Simulation summary

Hf3SSeTe4 in P3m1 by rev-vdW-DF2 → volume 28.3 Å³/atom
α-B, -1.5% [11$\bar{2}$0] uniaxial strain by r²SCAN → volume 7.2 Å³/atom [lab value: unstrained B (R-3m): volume 7.32 Å³/atom (diffraction)]